{"compound": "Ga1 K1 S1 Se1", "space_group": "R3m", "method": "r2SCAN+D3(BJ)", "atomic volume [Å³ per atom]": 22}
{"compound": "Mg2 Se1 Te1", "space_group": "I-42d", "system": "(100) in-plane biaxial strain of +1.5%", "method": "WC", "atomic volume [Å³ per atom]": 30}
{"compound": "NbMo4Si (niobium molybdenum silicide)", "space_group": "Amm2", "method": "PET-OMat-S (machine-learned potential)", "atomic volume [Å³ per atom]": 16}
{"compound": "Li2MgCdAs2 (lithium magnesium cadmium arsenide)", "space_group": "P-4m2", "method": "HSE06", "atomic volume [Å³ per atom]": 20}
{"compound": "Cu3RhAl4", "space_group": "Im-3m", "method": "PBEsol", "atomic volume [Å³ per atom]": 13}
{"compound": "Ag-Ru-Ga compound AgRuGa", "space_group": "Pmmm", "method": "SevenNet-l3i5 (machine-learned potential)", "atomic volume [Å³ per atom]": 19}
{"compound": "Rh-Cd-Pb compound Rh2CdPb3", "space_group": "Fmmm", "method": "r2SCAN", "atomic volume [Å³ per atom]": 23}
{"compound": "La3As2S", "space_group": "Immm", "method": "vdW-DF3-opt1", "atomic volume [Å³ per atom]": 28}
{"compound": "Hf-Zr-Mo-Pd compound HfZrMoPd", "space_group": "P4mm", "method": "SevenNet-0 (machine-learned potential)", "remark": "doubtful: it relaxed to a cell whose proportions differ from the given one's by over 8%", "atomic volume [Å³ per atom]": 19}
{"compound": "Ag2 S3 Si1", "space_group": "Cc", "system": "at 8 GPa", "method": "PET-OMAD-S+D3(BJ) (machine-learned potential)", "atomic volume [Å³ per atom]": 17}
{"compound": "rhombohedral KNbO3", "space_group": "R3m", "method": "r2SCAN", "atomic volume [Å³ per atom]": 13, "measured": "KNbO3 (P4mm): volume 12.98 Å³/atom (diffraction)"}
{"compound": "GaAlAs2 (gallium aluminum arsenide)", "space_group": "R-3m", "method": "r2SCAN", "atomic volume [Å³ per atom]": 19}
{"compound": "Pb3Ge2Sn", "space_group": "P3m1", "method": "PET-OMat-S (machine-learned potential)", "atomic volume [Å³ per atom]": 35}
{"compound": "Hg6 S5 Se1", "space_group": "C2/m", "method": "r2SCAN", "atomic volume [Å³ per atom]": 21}
{"compound": "O4 Si1 Sr2", "space_group": "I4/mmm", "method": "SevenNet-l3i5 (machine-learned potential)", "atomic volume [Å³ per atom]": 12}
{"compound": "C3 Mo1 Si1 Ti1", "space_group": "P3m1", "method": "optB88-vdW", "atomic volume [Å³ per atom]": 12}
{"compound": "N", "space_group": "Immm", "system": "at 4.5 GPa", "method": "r2SCAN+D3(BJ)", "atomic volume [Å³ per atom]": 14}
{"compound": "smithsonite (ZnCO3)", "space_group": "R-3c", "system": "at 6 GPa", "method": "PBEsol", "atomic volume [Å³ per atom]": 9, "measured": "ZnCO3 (R-3c) at ambient pressure: volume 9.39 Å³/atom (diffraction)"}
{"compound": "Ti-Pd-Sn compound TiPd2Sn", "space_group": "P4/mmm", "method": "r2SCAN", "atomic volume [Å³ per atom]": 17}
{"compound": "Cs-Cu compound CsCu", "space_group": "Pm-3m", "method": "SCAN", "atomic volume [Å³ per atom]": 39}
{"compound": "CaZnAl2", "space_group": "R-3m", "method": "r2SCAN", "atomic volume [Å³ per atom]": 22}
{"compound": "ScInS2", "space_group": "R3m", "system": "-3.6% biaxial strain in the (0001) plane", "method": "HSE06", "atomic volume [Å³ per atom]": 21}
{"compound": "CsLuO2 (cesium lutetium oxide)", "space_group": "P63/mmc", "method": "PBEsol", "atomic volume [Å³ per atom]": 17}
{"compound": "B2 Ge1 P2 Si3", "space_group": "C2", "method": "PBEsol", "atomic volume [Å³ per atom]": 15}